Calculated properties

Formula  Space group  Theory  Volume [Å^3/atom]  observed
CoPd  R-3m  DFT-PBE  13.4  -
ordered In0.5Ga0.5P0.5Sb0.5  No. 160  PET-OMAD-S (machine-learned potential)  26.9  -
ZrMo2WTe8  Pm  rVV10  27.3  -
In5GaAs6  No. 8  DFT-PBEsol  27.3  -
Pb2TiSnO6  Fm-3m  MACE-MPA-0 (machine-learned potential)  13.3  -
C3Si5  No. 38  PET-MAD-S 1.6 (machine-learned potential)  12.4  -
C40 CrSi2  No. 180  optB86b-vdW  11.8  volume = 12.02 Å³/atom (diffraction)
ordered Zn0.25Cd0.75S0.5Se0.5  No. 42  PET-OMat-S (machine-learned potential)  26.3  -